Within hybrid DFT (HSE06), Ag3Cr [Pm-3m] is found to have a net magnetic moment μ of 1.18 μ_B/atom.

Within BLYP, LaTlSeTe [R3m] (remark: without LO-TO splitting) is found to have a maximum zone-center phonon frequency (no LO-TO splitting) of 133 cm⁻¹.

BaO8Sb5 [P4/m] was studied in r²SCAN+D3(BJ), where its formation energy equals -1.40 eV atom⁻¹.

Within PET-OMAD-S (machine-learned potential), IrSiZr [Pnma] is found to have a volume per atom of 15.8 Å^3/atom.

Cd2SSe3Sn [Cm] was studied in DFT (PBEsol), where its formation energy equals -0.45 eV atom⁻¹.

Within DFT (r2SCAN), GdHO [R-3m] (+3% biaxial strain in the (0001) plane) is found to have a hole effective mass (harmonic mean over directions) of 0.810 m0, a largest local spin magnetic moment μ_spin of 6.754 μB, a strain energy E_s of 16.64 meV/atom and a direction-averaged in-plane stress σ_ip (positive for tension) of 6.641 GPa.

Within PET-OMat-S (machine-learned potential), Ge2Pd3Pt [P-6m2] (remark: without LO-TO splitting) is found to have a maximum zone-center phonon frequency (no LO-TO splitting) of 226 cm⁻¹.

GaIn3N4 [C2/m] was studied in hybrid DFT (HSE06), where its theoretical VBM–CBM gap equals 1.19 eV.

Within DFT (PBEsol), C3MoTaTi [C2/m] is found to have a density of states within about 0.4 eV of the Fermi energy of 0.385 states/eV per atom and an energy relative to the ordered Imm2 structure of 3.276 meV/atom.

tetragonal YNbO4 [I41/a] was studied in hybrid DFT (HSE06), where its theoretical minimum direct band gap equals 5.746 eV. When YNbO4 (monoclinic fergusonite, C2/c) is measured, the band gap is 4.55 eV (powder, UV-vis diffuse reflectance).

Al5NbTi6 [P2/m] was studied in PET-MAD-S 1.6 (machine-learned potential), where its volume per atom equals 16.4 Å^3/atom.

Cs4MgCdGe2 [C2/m] was studied in PET-MAD-S 1.6+D3(BJ) (machine-learned potential), where its Hill shear modulus equals 7.19 GPa, its polycrystalline Young's modulus (Hill) equals 18.30 GPa, its polycrystalline Poisson's ratio ν (Hill average) equals 0.273, its isotropic aggregate V_P equals 2.365 km/s, its v_t (polycrystal) equals 1.321 km/s and its Debye temperature Θ_D from the average sound velocity equals 127.0 K.

Within SG4, Co2NiRhW2 [C2] (-0.8% biaxial strain in the (001) plane) is found to have a density of states within about 0.2 eV of the Fermi energy of 1.052 states/eV per atom.

TiFe2Sn [P4/mmm] was studied in DFT (PBEsol), where its Hill shear modulus equals 111.5 GPa, its polycrystalline Young's modulus (Hill) equals 282.3 GPa, its single-crystal elastic constant C11 equals 336.7 GPa, its single-crystal elastic constant C12 equals 127.7 GPa, its single-crystal elastic constant C13 equals 138.5 GPa and its single-crystal elastic constant C33 equals 323.9 GPa.

LiAgPb2S3 [Cm] was studied in DFT (PBEsol), where its effective mass of electrons equals 0.24 m0.

C2H6Br5SeTa [Cmc2_1] was studied in r²SCAN+D3(BJ), where its cell parameter a equals 8.459 Å, its unit-cell parameter b equals 12.28 Å, its unit cell dimension c equals 11.45 Å, its density ρ equals 3.851 g/cm3 and its mean nearest-neighbour (NN) spacing equals 1.699 Å.

NiPtO4 [P-3m1] (-2% uniaxial strain along [0001]) was studied in rVV10, where its theoretical VBM–CBM gap equals 0.21 eV.

Au5Mg2P2 [P4/mmm] (on the lattice of Mg2Pd5P2) was studied in MS-B86bl, where its density of states within about 0.2 eV of the Fermi energy equals 0.201 states/eV per atom.

perovskite KO3Ta was studied in r²SCAN0, where its theoretical VBM–CBM gap equals 4.57 eV. Experimentally, KO3Ta (Pm-3m) has a band gap of 3.6 eV (perovskite).

Ag3Ni [P4/mmm] was studied in PET-OMat-S (machine-learned potential), where its incompressibility equals 105 GPa.

Co4Ge4V3W [Pm] was studied in AM05 (remark: doubtful: it includes the strain energy of another functional's geometry), where its formation energy equals -0.31 eV atom⁻¹.

Within DFT (PBEsol), TiNiSi3 [Cmmm] (remark: without LO-TO splitting) is found to have a maximum zone-center phonon frequency (no LO-TO splitting) of 543 cm⁻¹.

Within MACE-MPA-0 (machine-learned potential), AgAl6Co [P-6m2] (remark: without LO-TO splitting) is found to have a maximum zone-center phonon frequency (no LO-TO splitting) of 391 cm⁻¹.

B4Co2Mn [Immm] (spins up-up-down-down) was studied in HISS, where its net magnetic moment μ equals 0.00 μ_B/atom.

SrAu2GeS2Se2 [P21212] (P21212 order with 54% unlike pairs) was studied in DFT (PBEsol), where its volume per atom equals 24.8 Å^3/atom.

Al3GeIrSnY3 [P-6] (+1.5% uniaxial strain along [11-20], other dimensions held) was studied in DFT (r2SCAN), where its density of states within about 0.2 eV of the Fermi energy equals 0.254 states/eV per atom, its strain energy E_s equals 2.083 meV/atom and its uniaxial tensile stress (negative in compression) equals 2.142 GPa.

Within DFT (r2SCAN), Ba2BiO9ScSn2 [Cmmm] is found to have an effective mass of electrons of 0.59 m0.

C8H4N2S2 [P2_1/c] was studied in SG4, where its hole effective mass (harmonic mean over directions) equals 2.664 m0.

Within SevenNet-l3i5 (machine-learned potential), Al4CeGa2Ir [P4/mmm] (+6.75% shear strain between [110] and [001]) is found to have a strain energy E_s of 7.348 meV/atom and a tangential stress of 1.862 GPa.

AlGa2In4P7 [R3m] (+1% uniaxial strain along [1-100]) was studied in GFN1-xTB (tight binding), where its volume per atom equals 24.4 Å^3/atom.

Within DFT-LDA, C5H12O4 [I-4] (at 2 GPa) is found to have a hole effective mass (harmonic mean over directions) of 2.485 m0.

Within r²SCAN+rVV10, Ge4Sb2Te7 [R-3m] is found to have a theoretical VBM–CBM gap of 0.34 eV.